* Ge5S7Se3 in P3m1, Te substituting for Se (site 2 of 3), 1 in 12: PBE+D3(BJ) unit-cell parameter a 3.470 Å, average nearest-neighbor distance at the 3-coordinate dopant site 2.783 Å, ΔV<sub>atom</sub>/V<sub>atom</sub> 0.608 %
* ferroelectric LiNbO3 in R3c, (11-20) surface, 5.1 Å film: DFT-PBEsol surface formation energy 0.9 J m-2
* silver gallium oxide (AgGaO<sub>2</sub>) in P3m1: SevenNet-0 (machine-learned potential) elastic tensor component C<sub>44</sub> 10.85 GPa, ν<sub>H</sub> 0.426, polycrystalline longitudinal sound velocity 4.287 km/s, transverse sound velocity v<sub>t</sub> of the polycrystalline aggregate 1.537 km/s, Θ<sub>D</sub> (elastic) 214.6 K
* L12 lanthanum tristannide, neutral La interstitial (La<sub>i</sub>), 32-site supercell, μ_La at the La-rich limit: MACE-MPA-0 (machine-learned potential) formation energy E<sub>f</sub> 0.3 eV
* hieratite (potassium silicofluoride): PET-MAD-S 1.6 (machine-learned potential) ΔH<sub>f</sub> -3.4 eV/atom [lab value: formation enthalpy = -2956 kJ/mol, or -3.404 eV/atom (298.15 K, National Bureau of Standards evaluated thermochemical data)]
* InGaO<sub>3</sub> in P6<sub>3</sub>/mmc, neutral In monovacancy (VIn), simulation box of 30 atoms: DFT (LDA) calculated largest energy gap near the Fermi level 1.220 eV, calculated energy gap between occupied and unoccupied states 0.000 eV [lab value: undoped InGaO3 (β-Ga2O3 type, C2/m): band gap = 3.3 eV (approximate)]
* ordered Ta<sub>0.25</sub>Nb<sub>0.75</sub>N in Pmm2, neutral N monovacancy (VN) (next to 4 Nb and 2 Ta), simulation box of 32 atoms: DFT (LDA) calculated energy gap between occupied and unoccupied states 0.000 eV
* Nb2AlC MAX phase in P63/mmc, Zn substituting for Al, 1 in 8: DFT-PBEsol substitution energy E<sub>sub</sub> 0.7 eV
* YSc<sub>6</sub>N<sub>7</sub> in R-3m: optB88-vdW (remark: doubtful: it includes the strain energy of another functional's geometry) ΔH<sub>f</sub> -2.4 eV/atom
* antimony tritelluride (Sb<sub>2</sub>Te<sub>3</sub>) in R-3m, sheet, 1L: r2SCAN+D3(BJ) calculated direct band gap 0.929 eV
* TiRuO<sub>4</sub> in Cmmm: r2SCAN+rVV10 net magnetization 0.3 Bohr magnetons per atom
* Ti<sub>4</sub>CN<sub>3</sub> (010) in C2/m, film thickness 6.0 Å: DFT-PBEsol mean NN distance 1.997 Å, vertical distance between the film's topmost and bottommost nuclei 4.614 Å, minimum distance between any two atoms 1.945 Å
* ordered Ba<sub>0.5</sub>Sr<sub>0.5</sub>Hf<sub>0.5</sub>Ti<sub>0.5</sub>O<sub>3</sub> in F-43m, neutral Sr antisite on the Ba site (SrBa), simulation box of 40 atoms: DFT-HSE06 calculated largest energy gap near the Fermi level 3.965 eV, calculated energy gap between occupied and unoccupied states 3.965 eV
* CuSe2 in Pa-3, neutral Se vacancy, 24-atom cell: DFT-PBE density of electronic states g(E) within roughly 0.4 eV on either side of the Fermi level 0.569 states/eV per atom
* RuPdSi<sub>4</sub> in R-3m: PET-OMat-S (machine-learned potential) mean atomic volume 16 Å³ per atom
* AuIn in P4/mmm, (110) surface, 5.3 Å film: PBE+rVV10L density of electronic states g(E) within roughly 0.2 eV on either side of the Fermi level 0.411 states/eV per atom
* BaSrAl<sub>7</sub>Ge in P4mm: DFT-PBE unit-cell parameter a 4.570 Å, length of lattice vector c 11.00 Å
* NbTi<sub>3</sub>O<sub>8</sub> in Cmmm: rSCAN density of electronic states g(E) within roughly 0.4 eV on either side of the Fermi level 0.362 states/eV per atom
* InAl<sub>2</sub>As<sub>3</sub> in P3m1: PET-OMAD-S (machine-learned potential) mean atomic volume 25 Å³ per atom
* monoclinic barium bismuthate in C2/m: DFT-PBE density of electronic states g(E) within roughly 0.4 eV on either side of the Fermi level 0.078 states/eV per atom
* nickel subsulphide (Ni<sub>3</sub>S<sub>2</sub>) in R32, (10-11) surface plane, film thickness 8.1 Å: DFT-r2SCAN (remark: doubtful: it includes the strain energy of another functional's geometry) surface formation energy 0.8 J m-2
* ordered Hf<sub>0.5</sub>Zr<sub>0.5</sub>O<sub>2</sub> in C2/m: GLLB-SC (remark: doubtful) directionally averaged hole effective mass (harmonic mean) 2.434 m_0
* HfZr<sub>2</sub>Se<sub>6</sub> in R-3, sheet, 4L: PBE+D3(BJ) VBM depth below vacuum 5.5 eV
* r-boron nitride in R3m, sheet, 2L: DFT (LDA) directionally averaged hole effective mass (harmonic mean) 1.401 m_0